{"compound": "VMoS2Se2", "space_group": "No. 187", "method": "PBE+D3(BJ)", "density of states within about 0.4 eV of the Fermi energy [states/eV per atom]": 0.378, "spin polarisation near the Fermi level [%]": -27.11, "maximum local spin moment [Bohr magnetons]": 0.667}
{"compound": "ZnMg5O6", "space_group": "No. 10", "system": "neutral vacancy on the Mg sublattice (V_Mg) (site 2 of 3), 24-atom cell", "method": "PBE", "total magnetization of the cell [Bohr magnetons]": 2, "maximum local spin moment [Bohr magnetons]": 0.221}
{"compound": "CuYOS", "space_group": "R3m", "system": "(11-20) surface, 7.6 Å film", "method": "PBEsol", "surface energy [J m-2]": 1.00}
{"compound": "GaInTe5(100) slab", "space_group": "No. 82", "system": "7.9 Å film", "method": "LDA", "remark": "doubtful: it includes the strain energy of another functional's geometry", "surface energy [J m-2]": 0.32}
{"compound": "hexagonal SnPt(10-10) slab", "system": "3.6 Å film", "method": "WC", "density of states within about 0.2 eV of the Fermi energy [states/eV per atom]": 0.498}
{"compound": "PdPtSi2", "space_group": "No. 26", "system": "Sn-on-Si substitution (Sn_Si) (next to 2 Pd, 4 Pt and 2 Si), under +2.4% of biaxial strain in the (010) plane (on the ordered crystal's own axes), 12.5% Sn", "method": "rSCAN", "density of states within about 0.4 eV of the Fermi energy [states/eV per atom]": 0.254}
{"compound": "zinc-blende GaN(110) slab", "space_group": "No. 216", "system": "7.9 Å film", "method": "HSE06@PBE", "VBM depth below vacuum [eV]": 6.63, "experiment": "GaN (P63mc): ionisation energy = 7.5 eV (p-type; sum of electron affinity and band gap)"}
{"compound": "Al3Ag", "space_group": "No. 12", "system": "In-on-Ag substitution (In_Ag), 1 in 9", "method": "r2SCAN", "remark": "doubtful", "density of states within about 0.4 eV of the Fermi energy [states/eV per atom]": 0.313}
{"compound": "beta-Sn3N4(10-10) slab", "space_group": "No. 176", "system": "7.6 Å film", "method": "r²SCAN+rVV10", "VBM depth below vacuum [eV]": 6.08, "experiment": "Sn3N4 (Fd-3m): ionisation energy = 5.9 eV (film)"}
{"compound": "AuRbO(110) slab", "space_group": "No. 139", "system": "14.0 Å film", "method": "PBEsol", "calculated VBM–CBM gap [eV]": 1.47}
{"compound": "TaZr3C4", "space_group": "No. 221", "method": "PBE", "density [g cm⁻³]": 8.336, "average nearest-neighbor distance [Å]": 2.322, "cell length a [Å]": 4.644, "mean bond length at the Ta site for 6-fold coordination [Å]": 2.322, "mean bond length at the Zr site for 6-fold coordination [Å]": 2.322}
{"compound": "double perovskite ReCoSr2O6(100) slab", "system": "8.4 Å film", "method": "PBE", "remark": "not the ground state", "surface energy [J m-2]": 0.88}